Formula  Space group  Case  Method  Remark  Result
monoclinic Gd4O7BCl  P21/c, monoclinic  (10-2) surface plane  DFT (r2SCAN)  -  ionization potential (IP) 6.13 eV
Cu5Sn7  I4mm  -  r2SCAN+rVV10  -  volume 20.0 Å³/atom
monoclinic NdSBr  P21/c, monoclinic  -  hybrid DFT (HSE06)  4f levels left out  computed smallest direct band-gap energy Eg,dir 3.56 eV; computed E_gap with SO coupling 3.49 eV
monoclinic ordered Hf0.5Zr0.5O2  P21/c, monoclinic  (001) surface plane  DFT (r2SCAN)  -  surface energy γ 1.54 J m-2
triclinic C6H12O8·H2O  P-1, triclinic  -  r2SCAN+rVV10  -  volume 7.2 Å³/atom
triclinic Mo3AlIn17O36  P1, triclinic  -  hybrid DFT (HSE06)  -  enthalpy of formation -1.71 eV per atom
orthorhombic Ir3Co4  Immm, orthorhombic  dilute Si impurity  DFT (r2SCAN)  -  ΔH_sol(Si) -1.16 eV; solution energy of Si at the solubility limit 0.54 eV; lattice volume change per dissolved silicon atom 0.2 Å3
tetragonal Sn2Ni2Nd  P4/nmm, tetragonal  (104) surface plane, spin-unpolarized  DFT (r2SCAN)  -  surface energy γ 1.23 J m-2
α-ZrSi  Pnma  -  r2SCAN+rVV10  -  elongation of the Wulff shape 1.1; flatness of the Wulff construction 1.06; percentage of total facet area from the dominant form in the equilibrium morphology 34 %; average surface energy of the equilibrium crystal shape 2.006 J m-2; ΔEf (5 nm particle) -0.718 eV per atom; degree of sphericity of the equilibrium crystal habit 0.93
YMgCu4  F-43m  (100) surface  DFT (r2SCAN)  -  surface energy γ 1.46 J m-2
triclinic TcAl6Lu17O36  P1, triclinic  -  DFT (r2SCAN)  -  volume 12.3 Å³/atom
monoclinic Nb5C2  C2/c, monoclinic  dilute F impurity  DFT-LDA  -  solution energy of F on the C site -2.49 eV; ΔH_sol(F on C site) at saturation 1.69 eV; change in supercell volume on replacing one carbon atom with fluorine 0.9 Å3
orthorhombic AlGd3O6  Cmc21, orthorhombic  -  an estimate of Ce³⁺'s light (PBEsol ΔSCF and a learned potential's force constants)  -  Ce(III) luminescence Stokes shift (est.) 0.34 eV; estimated FWHM of each of the two Ce³⁺ emission bands at room temperature 241 meV
Ta4Nb4C3  P3m1  no spin  DFT (r2SCAN)  -  volume 15.0 Å³/atom
cubic La3PI3  I4132, cubic  (110) surface plane  DFT (r2SCAN)  -  r2SCAN molecular adsorption energy of H2 -0.44 eV
monoclinic Hg3TlSe2  C2/m, monoclinic  -  hybrid DFT (HSE06)  -  computed smallest direct band-gap energy Eg,dir 0.89 eV; computed E_gap with SO coupling 0.16 eV